| Compound | Symmetry | System | Method | Remark | Result | experimental value |
|---|---|---|---|---|---|---|
| TlCdRhCl₆ | P312 | +1% biaxial strain parallel to (101̄0) | HISS+SOC | - | calculated E_g 3.92 eV | - |
| Sn₅PbS₂Se₂Te₂ | Amm2 | - | DFT-HSE06 | - | Sn–neighbour distance averaged over the 6 closest atoms 3.076 Å | - |
| SnC2N2S2 | P-1 | - | r2SCAN+rVV10 | - | calculated smallest direct gap 2.700 eV | optical gap 3.37 eV (powder, diffuse reflectance) |
| L12 Mn₃Ge | Pm3̄m | -2.4% axial strain in the [001] direction | DFT-PBEsol | - | magnetic moment 1.25 μB/atom | unstrained Mn3Ge (D0_22, I4/mmm): saturation moment per atom 0.23 μB (298 K, composition Mn3.4Ge) |
| Mg3ZnO4 | Pmm2 | - | HLE17 | - | calculated E_g 3.53 eV | - |
| Cd₄HgZnS₆ | P3m1 | - | DFT-PBEsol | - | volume per atom 23.9 Å^3/atom | - |
| RbPbH₂ | C2 | - | DFT (LDA) | - | calculated smallest direct gap 1.623 eV | - |
| MgCoGa | I4mm | - | DFT-HSE06 | doubtful | elastic modulus C44 62.26 GPa; Poisson's ratio (Voigt–Reuss–Hill average) 0.276; speed of sound (longitudinal, polycrystalline) 4.729 km/s; v_t (polycrystal) 2.630 km/s; Θ_D (elastic) 349.7 K | - |